Computed values

Al4P3Sb [Cm, monoclinic], shear strain of +3.6% between the [010] and [001] directions / LAK / electron band mass: 0.36 m_e
NbO5Ta [Pmc2_1, orthorhombic], uniaxially strained by -4.5% along [100], zero transverse strain / DFT-PBE / electron band mass: 0.58 m_e
TiSiO4 (titanium orthosilicate) [C2, monoclinic], biaxially strained by +1% in the (100) plane / DFT-PBE / electron band mass: 2.20 m_e
O6SnSrTi2 [P4/mmm, tetragonal] / DFT (r2SCAN) (remark: doubtful) / electron band mass: 0.64 m_e
zinc-blende GaAs [F-43m] / PBE+D4 / electron band mass: 0.02 m_e; vs expt.: electron mass 0.067 m_e (zinc blende, literature value)
MoSSe [P-6m2, hexagonal], uniaxially strained by -1.5% along [11-20], zero transverse strain / r²SCAN+rVV10 (remark: doubtful) / electron band mass: 0.52 m_e
Sr2HfSnO6 [I4/m] / DFT (r2SCAN) / electron band mass: 0.40 m_e
AlGa2N3 [P3m1, trigonal], (0001) biaxial strain, ε∥ = +3%, ε⊥ = 0 / DFT-PBEsol / electron band mass: 0.17 m_e
PbYGaO4 [I4mm] / DFT-PBEsol (remark: doubtful: it relaxed to a cell whose proportions differ from the given one's by over 8%) / electron band mass: 0.47 m_e
KLuS2 (potassium lutetium sulfide) [R-3m, rhombohedral] / DFT-PBE / electron band mass: 0.54 m_e
Ga2InN3 [P3m1, trigonal] / PW91 (remark: doubtful: the differences between the cells may be largely numerical noise or rounding) / electron band mass: 0.09 m_e
K4ZnBiAs [R3m] / DFT (LDA) / electron band mass: 0.20 m_e